First-principles data

r²SCAN+rVV10 predicts that hexagonal Pd₂Ge has an average volume per atom of 14.9 Å3/atom.

PET-MAD-S 1.6 (machine-learned potential) predicts that AgSnBi₂Te₄ (P2/m) (at 8 GPa) has an average volume per atom of 27.5 Å3/atom.

PET-OMAD-S (machine-learned potential) gives Y₆ScAlN₈ (P2/m) an average volume per atom of 13.2 Å3/atom.

SCAN gives Li₂Ta₂SeTe₃ (P3m1) (at 4 GPa) (remark: doubtful: the cell isn't fully relaxed) an average volume per atom of 20.0 Å3/atom.

When C28H14O6 (P21/c) at ambient pressure is measured, the volume is 10.24 Å³/atom (diffraction). rVV10 gives C₂₈H₁₄O₆ (P2₁/c) (at 4 GPa) (remark: doubtful: the cell isn't fully relaxed) an average volume per atom of 8.4 Å3/atom.

DFT-PBEsol predicts that ScGa₂AlN₄ (Pm) (at 4 GPa) has an average volume per atom of 11.6 Å3/atom.

Measurements on unstrained Ti3Ga (P63/mmc) find a volume of 16.54 Å³/atom (diffraction). DFT-PBEsol predicts that Ti₃Ga (I4/mmm) (+3% biaxial strain in the (001) plane) has an average volume per atom of 16.2 Å3/atom.

DFT (r2SCAN) predicts that Sc₂Ru₄GaSn (P4/mmm) has an average volume per atom of 15.6 Å3/atom.

DFT-PBEsol predicts that Li₂InGaTe₄ (I4̄2m) has an average volume per atom of 30.6 Å3/atom.

hybrid DFT (HSE06) predicts that GdNiSi (I41md) has an average volume per atom of 18.4 Å3/atom.

rev-vdW-DF2 gives SnH₂F₂ (C2/c) an average volume per atom of 13.2 Å3/atom.

SG4 gives In₄AlN₄As (R3m) an average volume per atom of 16.4 Å3/atom.

DFT (r2SCAN) predicts that NiAs-type BaO (P63/mmc) has an average volume per atom of 20.5 Å3/atom.

rMS-RPBEl gives SrMgYTaO₆ (F4̄3m) an average volume per atom of 12.6 Å3/atom.

DFT-PBEsol predicts that SrCaCu₄O₆ (P2₁/m) has an average volume per atom of 13.0 Å3/atom.

DFT (r2SCAN) gives Ca₃Fe₂O₅Cl₂ (I4/mmm) an average volume per atom of 14.4 Å3/atom.

Experimentally, C6H6BrN (P21/m) at ambient pressure has a volume of 11.43 Å³/atom (120 K, diffraction). r²SCAN+D3(BJ) gives C₆H₆BrN (P2₁/m) (at 1.5 GPa) an average volume per atom of 9.9 Å3/atom.

MACE-MPA-0 (machine-learned potential) predicts that Co₅Hg (Cmmm) has an average volume per atom of 12.6 Å3/atom.

DFT (r2SCAN) predicts that Sr₂ScFe₃O₉ (P3̄m1) has an average volume per atom of 11.0 Å3/atom.

DFT-PBEsol gives PdPtGe (P6₃mc) (-2.4% biaxial strain in the (0001) plane) an average volume per atom of 15.6 Å3/atom.

Experiment gives NbIr (P4/mmm) a volume of 15.66 Å³/atom (diffraction). hybrid DFT (HSE06) predicts that L10 NbIr has an average volume per atom of 15.6 Å3/atom.

In the lab, unstrained WO3 (P6/mmm) shows a volume of 14.99 Å³/atom (diffraction). DFT (LDA) gives hexagonal tungsten trioxide (P6/mmm) (+1% biaxial strain in the (11-20) plane) an average volume per atom of 15.0 Å3/atom.

DFT (LDA) gives Pb₂HgO₂Cl₂ (C2/m) (+1.2% biaxial strain in the (010) plane) an average volume per atom of 20.8 Å3/atom.

DFT-PBEsol predicts that InAl₄PSb₄ (I4̄) (at 0.5 GPa) has an average volume per atom of 27.7 Å3/atom.